DFT results

r2SCAN+U gives LiFe5O8 [P4332] a volume of 10.4 Å³/atom. Experimentally, it has a volume of 10.28 Å³/atom (diffraction).